| Crystal | Space group | Method | Volume [Å³/atom] | measured |
|---|---|---|---|---|
| BiSb$_3$Te$_6$ | Cm, #8 | PBE+D3(BJ) | 31 | - |
| monoclinic hafnium oxide | - | DFT-PBEsol | 11 | volume = 11.53 Å³/atom (diffraction) |
| CsCl-type rubidium chloride | - | DFT-PBEsol | 29 | RbCl (Fm-3m): volume = 35.60 Å³/atom (diffraction) |
| Sc$_3$In$_3$Ga$_2$BAl$_3$N$_{12}$ | P3, #143 | DFT-PBEsol | 12 | - |